Simulation summary

Cd3 Hg1 Se1 Te3 (space group R3m) was studied in HSE, where its volume equals 33.7 Å³ per atom.
Within DFT-LDA, MoWSe4 (space group P-6m2) is found to have a calculated bandgap of 0.76 eV. Experiment gives Mo0.5W0.5Se2 (monolayer, P63/mmc) an optical gap of 1.57 eV (monolayer, 300 K, photoluminescence).
Within GGA-PBEsol, YCo2SiAs (space group I4mm) (on the lattice of YCo2SiP) is found to have a calculated bandgap of 0.00 eV.
In2TiF6 (space group C2/m) (+1.5% shear strain between [001] and [010]) was studied in GGA-PBEsol, where its total (electronic + ionic) dielectric constant equals 27.8.
Within HSE, Au2 Br3 I1 K6 (space group C2) is found to have a volume of 39.5 Å³ per atom.
Sc4Au3In (space group R-3m) was studied in GGA-PBEsol, where its average DOS within approximately ±0.2 eV of the Fermi level equals 0.814 states/eV per atom.
BaZnNiGa (space group R3m) was studied in GGA-PBEsol, where its formation energy from the elements equals -0.28 eV atom⁻¹.
Cu1 Mo3 (space group Cmmm) was studied in r²SCAN (remark: without LO-TO splitting), where its top zone-centre optical mode equals 266 cm^-1.
Cd2 Hg1 Se6 Zn3 (space group P3m1) was studied in Stillinger-Weber (force field), where its volume equals 25.1 Å³ per atom.
InGa3P4 (space group Pm) (at 1.5 GPa) was studied in HSE, where its distance from In to its farthest first-shell neighbor equals 2.520 Å and its volumetric strain equals -1.757 %.
Cd2 Hg2 Mg1 Se5 (space group I-4m2) (uniaxially strained by -3.6% along [110]) was studied in r²SCAN (remark: without LO-TO splitting), where its top zone-centre optical mode equals 300 cm^-1.
m-ZrO2 (uniaxial ε_[010] = -3.6%, ε_⊥ = 0) was studied in G0W0+BSE, where its lowest direct exciton binding energy equals 0.531 eV, its optical gap (lowest bright exciton) equals 5.677 eV and its index of refraction at 589 nm (excitons included) equals 2.251. Experiment gives unstrained ZrO2 (baddeleyite, P21/c) a refractive index of 2.19 (at 589 nm).
Mo (space group Fddd) was studied in PBEsol+DMFT, where its maximum dynamically screened moment of a d shell in the paramagnetic state equals 0.055 Bohr magnetons, its largest equal-time local magnetic moment of any d shell equals 1.756 Bohr magnetons and its quasiparticle mass enhancement equals 1.106.
Au1 Br1 (space group Cmme) was studied in DFT-LDA, where its softest optical mode frequency at q = 0 (negative if unstable) equals 40.00 cm^-1.
Within r²SCAN, In1 O4 P1 (space group Cmmm) (strained +3.6% in shear between [010] and [100]) is found to have a calculated minimum direct energy gap of 1.881 eV.
Within mTASK, Cs1 I1 O6 Pt1 (space group P312) (remark: doubtful) is found to have a directionally averaged hole effective mass (harmonic mean) of 9.130 m_0.
Mg1 Pb2 S4 Sn1 (space group P2/m) was studied in r²SCAN, where its maximum zone-centre vibrational frequency of the computational cell equals 248.8 cm^-1.
Within GGA-PBEsol, Cd2 Cu1 Ti2 Zr1 (space group I4/mmm) (in the ZrTi2CuIn2 lattice) is found to have an average DOS within approximately ±0.4 eV of the Fermi level of 1.143 states/eV per atom, a spin polarisation of the electronic states near the Fermi level of -3.17 % and a highest spin magnetic moment among all atomic sites of 0.678 Bohr magnetons.
Within r2SCAN+D3(BJ), Sc2O2IBr (space group C2/m) is found to have a mean interatomic distance between iodine and its 2 nearest neighbouring atoms of 2.891 Å and a mean interatomic distance between bromine and its 2 nearest neighbouring atoms of 3.062 Å.
Within PET-OMAD-S (machine-learned potential), Ba4 O1 Te3 (space group Pm-3m) is found to have a volume of 38.2 Å³ per atom.
Within MACE-MPA-0 (machine-learned potential), Cd4 Sc1 Zr3 (space group I4mm) is found to have a bulk elastic modulus of 62 GPa.
rutile SnO2 (space group P42/mnm) (+0.75% biaxial strain in the (100) plane) was studied in QSGW, where its calculated bandgap equals 3.82 eV. As measured, unstrained SnO2 (rutile, P42/mnm) has a band gap of 3.8 eV (powder, UV-vis-NIR diffuse reflectance).
Cs2NaGaCl6 (space group Fm-3m) was studied in evGW0@r2SCAN, where its calculated bandgap equals 6.12 eV.
Within r²SCAN, Cs4 Ge1 S6 Si1 (space group Cm) (at 8 gigapascals) is found to have a volume of 26.3 Å³ per atom.